| compound | symmetry | method | remark | formation energy [eV atom⁻¹] | measured |
|---|---|---|---|---|---|
| rhombohedral CsBiSeTe | R3m | DFT-LDA | - | -0.71 | - |
| AgCuV2O4 | P-6m2 | HSE06 hybrid DFT | doubtful: it relaxed to a cell whose proportions differ from the given one's by over 8% | -1.88 | - |
| orthorhombic ordered Hg₀.₆Zn₀.₄Se | Imm2 | r2SCAN meta-GGA | - | -0.48 | - |
| tetragonal ordered Hf₀.₅Ti₀.₅O₂ | I4₁md | HSE06 hybrid DFT | - | -3.37 | HfTiO4 (orthorhombic alpha-PbO2 type, disordered, Pbcn): formation enthalpy -2034 kJ/mol (powder, 298 K, oxide-melt solution calorimetry with tabulated oxide enthalpies) |
| SnPbScI7 | Cm | PET-OMAD-S (machine-learned potential) | - | -0.99 | - |
| tetragonal NaIn₃ | I4/mmm | WC | - | -0.10 | - |
| SrFe2F6 | P-31m | r2SCAN meta-GGA | - | -2.90 | - |
| tetragonal ordered Zr₀.₅Ti₀.₅Fe | P4/mmm | RPA@PBEsol | doubtful: it includes the strain energy of another functional's geometry | -0.23 | - |